formula; space group; case; experiment; functional; remark; result
Ruddlesden-Popper strontium orthotitanate; -; (001)-oriented surface, film 18.8 angstroms in thickness; -; HSEsol; -; calculated smallest direct gap 3.615 eV
La2PSr; R3m, #160; (11-20)-oriented surface, film 8.1 angstroms in thickness; -; DFT-r2SCAN; -; work function φ 2.62 eV
CoGe4Ir; P4/mmm, #123; (101)-oriented surface, film 10.0 angstroms in thickness; -; DFT-HSE06; -; calculated band gap 0.00 eV
delafossite silver aluminum oxide; R-3m, #166; (10-10)-oriented surface, film 5.0 angstroms in thickness; -; DFT-r2SCAN; -; "average nearest-neighbour interatomic distance 1.836 angstrom; z_max − z_min of the slab's atomic positions 5.364 angstrom; minimum interatomic distance 1.654 angstrom"
Al2PTi6; P-62m, #189; neutral P-on-Al antisite (P_Al), calculated in a cell of 54 atoms; -; DFT-r2SCAN; -; "avg. 1NN radial relaxation around the defect (+ outward, − inward) -0.095 angstrom; max. displacement of host atoms 0.169 angstrom"
Mo6V; R-3m, #166; (0001)-oriented surface, film 6.3 angstroms in thickness; -; DFT-HSE06; -; density of states N(E) averaged over approximately EF ± 0.2 eV 0.768 states/eV per atom
ordered Sn0.5Ge0.5; Cm, #8; neutral Ge vacancy (V_Ge) (next to 1 Ge and 3 Sn), 36-atom supercell, Sn-rich conditions; -; DFT-r2SCAN; -; ΔEf 2.00 eV
Cs2K2CdP2; R-3m; -; -; DFT (LDA); -; atomic volume 37.1 Å3/atom
As2La8NPS3; C2/m, #12; -; -; DFT-PBEsol; -; "density of states N(E) averaged over approximately EF ± 0.4 eV 0.611 states/eV per atom; mixing enthalpy with respect to R-3m La8P3NS3 and R-3m La8As3NS3 1.597 meV/atom"
calcium metaborate (CaB2O4); P1, #1; neutral B vacancy (V_B) (3-fold site), calculated in a cell of 28 atoms; -; DFT-HSE06; -; "avg. 1NN radial relaxation around the defect (+ outward, − inward) -0.141 angstrom; max. displacement of host atoms 0.974 angstrom"
Sc4Rh2CoPd; R-3m; (10-10) surface, 5.2 Å film; -; HISS; -; calculated band gap 0.00 eV
C2MnRuY; I-4m2, #119; Fe incorporated on the Ru sublattice (Fe_Ru), 1 in every 5 substituted; -; DFT-PBEsol; doubtful; total magnetization of the cell 2.822 Bohr magnetons
AlRu2Sc3; P4/mmm, #123; -; -; r2SCAN+SOC; -; atomic volume 17.4 Å3/atom
BiGeTe3; P-31m, #162; two-dimensional structure, 1-layer slab; -; r2SCAN+D3(BJ); -; ionization potential (IP) 5.45 eV
Ag5Pd3; Cmmm, #65; neutral Pd vacancy (V_Pd) (next to 10 Ag and 2 Pd), calculated in a cell of 32 atoms; -; DFT-HSE06; -; density of states N(E) averaged over approximately EF ± 0.4 eV 0.244 states/eV per atom
Ag4AuBa5; P4/mmm, #123; -; -; PET-MAD-S 1.6 (machine-learned potential); -; min. optical phonon freq. at Γ (imag. as negative) 16.13 cm-1
Ba2GeO6Zr; Fm-3m, #225; -; -; PBE0-1/3; -; "calculated max. energy gap near EF 7.210 eV; calculated occupied-unoccupied gap 7.210 eV"
GaLaSe2; Cmcm, #63; (110)-oriented surface, film 8.2 angstroms in thickness; -; DFT-r2SCAN; -; work function φ 4.12 eV
CdZn3S3Te; Cm; -; -; DSH; -; "calculated max. energy gap near EF 1.564 eV; calculated occupied-unoccupied gap 1.564 eV"
Mg3Au2In4; C2/m; -; -; MACE-MPA-0 (machine-learned potential); doubtful: it relaxed to a cell whose proportions differ from the given one's by over 8%; Debye characteristic temperature from elastic data 128.8 K
Sc6Al2CN; I4/mmm; Ge substituting for Al, 1 in 6; -; DFT-PBEsol; -; density of states N(E) averaged over approximately EF ± 0.4 eV 0.378 states/eV per atom
AgHfZr; P4/nmm, #129; Pb incorporated on the Ag sublattice (Pb_Ag), 1 in every 8 substituted; -; BEEF-vdW; doubtful: it includes the strain energy of another functional's geometry; substitution energy 0.10 eV
AuCoS2; R-3m, #166; (10-10)-oriented surface, film 5.7 angstroms in thickness; -; mTASK; -; calculated band gap 0.00 eV
BaGaO8P2; C2/m, #12; neutral Ga self-interstitial (Ga_i), supercell size: 36 atoms, reference: pure elements; -; DFT-r2SCAN; -; ΔEf -6.35 eV
HfMoN; P3m1, #156; C incorporated on the N sublattice (C_N), 1 in every 9 substituted; -; DFT-PBEsol; -; density of states N(E) averaged over approximately EF ± 0.4 eV 0.346 states/eV per atom
Fe6CoNi3; P4mm; Ag substituting for Fe (site 1 of 6), 16.7% Ag; -; DFT-HSE06; doubtful: the cells may differ in a second way, such as a distortion that only some of them made, so their differences needn't come from the stated change; "density of states N(E) averaged over approximately EF ± 0.4 eV 0.393 states/eV per atom; spin polarisation in the vicinity of the Fermi level -44.71 %"
InS2Te; R-3m, #166; (10-10)-oriented surface, film 4.4 angstroms in thickness; -; DFT-PBEsol; doubtful: the reference from which the result counts may be unsound; surface energy σ 0.45 J m-2
Al4Cu3Ru; P4/mmm, #123; neutral Cu vacancy (V_Cu) (site 2 of 3), supercell size: 32 atoms, reference: pure elements; -; r2SCAN+D3(BJ); -; ΔEf 0.60 eV
AgCd3Pt; Cm, #8; -; -; RPA@r2SCAN; -; mixing enthalpy with respect to I4/m PtAg4 and I4/m PtCd4 -47.02 meV/atom
ε-indium monoselenide; -; Mg incorporated on the Se sublattice (Mg_Se) (site 1 of 2), 1 in every 16 substituted; undoped InSe (P-6m2): band gap = 1.31 eV (4 K, near-band-edge photoluminescence peak); rVV10; -; "calculated max. energy gap near EF 0.325 eV; calculated occupied-unoccupied gap 0.017 eV"
ordered Mg0.5Cd0.5S0.75Se0.25; Cm, #8; -; -; TASK; -; CBM effective mass 0.28 m0
CLaZn; C2/m, #12; -; -; DFT-PBEsol; -; density of states N(E) averaged over approximately EF ± 0.4 eV 0.686 states/eV per atom